trigonal ordered In0.5Al0.5YN2 (space group P3m1), (0001)-plane biaxial strain: -1% by WC → calculated energy band gap 1.17 eV
CuAu-ordered GaAs0.5P0.5 by GGA-PBEsol → calculated energy band gap 0.97 eV [lab value: GaAs0.5P0.5 (alloy, F-43m): band gap 2.0 eV (300 K)]
2H-WSe2, (0001)-plane biaxial strain: +1.2% by LDA → calculated energy band gap 0.83 eV [lab value: unstrained WSe2 (layer-type, P63/mmc): band gap 1.2 eV]
NbRu2Al (space group Fm-3m), at 4.5 GPa by r²SCAN → calculated energy band gap 0.00 eV
orthorhombic MgCu2SiSe4 (space group Pmn2_1) by WC → calculated energy band gap 0.83 eV
orthorhombic SiO2 (space group Ima2), (001)-plane biaxial strain: +1.5% by GGA-PBEsol → calculated energy band gap 5.62 eV [lab value: unstrained SiO2 (amorphous, fused silica): band gap 9.0 eV (298 K)]
K2PbF6 (space group Fm-3m) by HSE06@PBE → calculated energy band gap 5.50 eV
cubic K2CuGaCl6 (space group Fm-3m), P = 3 GPa by PBE+D3(BJ) → calculated energy band gap 0.00 eV
trigonal In3Al3N5P (space group P3m1), (0001)-plane biaxial strain: +0.8% by LDA → calculated energy band gap 0.00 eV
zinc-blende AlP (space group F-43m), +1.6% uniaxial strain along [110] by GGA-PBEsol → calculated energy band gap 1.35 eV [lab value: unstrained AlP (F-43m): band gap 2.5 eV]
rhombohedral ordered Sc0.5In0.5N (space group R-3m), (0001)-plane biaxial strain: -1% by GW (G0W0 from PBE) → calculated energy band gap 2.71 eV
InGaTeSe (space group Ima2), +2% uniaxial strain along [100] by GGA-PBEsol → calculated energy band gap 0.00 eV
Ge5Si7 (space group P3m1), +2% uniaxial strain along [1-100], other dimensions held by GFN1-xTB (tight binding) (remark: doubtful: the gap is so narrow that the bands may be crossed or inverted) → calculated energy band gap 0.12 eV
Ga5AlP6 (space group Cm), +2.25% shear strain between [001] and [010] by GLLB-SC → calculated energy band gap 2.44 eV
Y2Hf2O7 pyrochlore, P = 16 GPa by HSE06@PBE → calculated energy band gap 4.69 eV
hexagonal Li3P (space group P63/mmc) by GGA-PBEsol → calculated energy band gap 0.61 eV
rhombohedral InAlO3 (space group R3c) by GW (G0W0 from PBE) → calculated energy band gap 4.16 eV
orthorhombic ordered Sc0.8Al0.2N (space group Immm), (010) in-plane biaxial strain of +2.4%, no out-of-plane cell relaxation by GGA-PBEsol → calculated energy band gap 0.16 eV
ZrCu2Hg (space group Fm-3m) by LDA → calculated energy band gap 0.00 eV
hexagonal ordered W0.25Mo0.75S2 (space group P-6m2) by LDA → calculated energy band gap 0.80 eV
orthorhombic VTiGe2Si2 (space group F222) by GGA-PBEsol → calculated energy band gap 0.00 eV
rhombohedral RuNiAl4 (space group R-3m), keeping the RuNiSi4 lattice by GGA-PBEsol → calculated energy band gap 0.00 eV
trigonal TiSiC2 (space group P3m1), (0001)-plane biaxial strain: +1.5% by GGA-PBEsol → calculated energy band gap 1.15 eV
hexagonal MoN (space group P6_3/mmc), (0001)-plane biaxial strain: -2% by LDA (VWN) → calculated energy band gap 0.00 eV [lab value: unstrained MoN (hexagonal, ordered, P63mc): band gap 0 eV (a metal, no gap)]